DFT results

Within GW (G0W0 from LDA), strontium titanate in No. 160 is found to have a theoretical energy gap of 3.5 eV. Measurements on SrTiO3 (perovskite, Pm-3m) find a band gap of 3.25 eV (ellipsometry).